First-principles data

Formula  Symmetry  Method  Result  experiment
cubic MgTiF6  Fm-3m  GGA-PBE  volume per atom 15 Å³/atom  -
tetragonal Sn2ClF7  P4mm  HSE06 hybrid DFT  calculated bandgap 3.8 eV  -
orthorhombic YNiP  Pnma  GGA-PBE  calculated bandgap 0.0 eV  -
orthorhombic Ba2YInSe5  Cmc21  r²SCAN+rVV10  volume per atom 30 Å³/atom  volume = 29.37 Å³/atom (153 K, diffraction)